AM05 gives paraelectric SbSI a calculated direct band gap of 1.71 eV. Measurements on it find a smallest direct gap of 1.88 eV (paraelectric, along c, 298 K, E parallel to c, absorption edge).
an optimally tuned hybrid with spin-orbit coupling gives 2H-WSe₂ (after r2SCAN+rVV10 structural relaxation) a calculated direct band gap of 1.61 eV. Experiment gives it a smallest direct gap of 1.62 eV (spectroscopic ellipsometry).
HSE06+D3 predicts that monoclinic K₂Si₂O₅ [#9] has a calculated direct band gap of 6.32 eV.
B3LYP predicts that triclinic K₂Mn(SO₄)₂·2H₂O [#2] has a calculated direct band gap of 6.06 eV.